Simulation summary

PrOCl (P4/nmm), ε_biax = -3% in the (001) plane by LDA => magnetization M 0.67 μ_B/atom
PbCrNb (P-62m) by PBEsol => magnetization M 0.67 μ_B/atom
Zn4AgMn3 (Cmmm) by WC => magnetization M 1.11 μ_B/atom
Fe3CrO6 (R3), ε_biax = -2% in the (0001) plane by PBE => magnetization M 0.20 μ_B/atom
double perovskite Sr2NiTeO6 (C2/m) by PBEsol => magnetization M 0.20 μ_B/atom
Mn4MgS6 (R-3), ε_biax = -3.6% in the (0001) plane by r2SCAN => magnetization M 0.03 μ_B/atom
D03 Fe3Ge by RPBE => magnetization M 1.54 μ_B/atom; vs experiment: saturation moment per atom = 1.323 μB (saturation magnetisation)
NiCoFe2B2 (Fmm2) by LDA (remark: doubtful) => magnetization M 0.58 μ_B/atom
AgCoW2 (Pmmm), with the lattice vectors of Ru2CoAg by PBEsol => magnetization M 0.00 μ_B/atom
NaCl-type NdS, +1.2% [001] uniaxial strain by PBE => magnetization M 1.83 μ_B/atom
PtCo6Mn (P4/mmm), ε_biax = +1.5% in the (100) plane by r2SCAN => magnetization M 1.86 μ_B/atom
TlMoCs2F6 (Fm-3m) by PW91 => magnetization M 0.30 μ_B/atom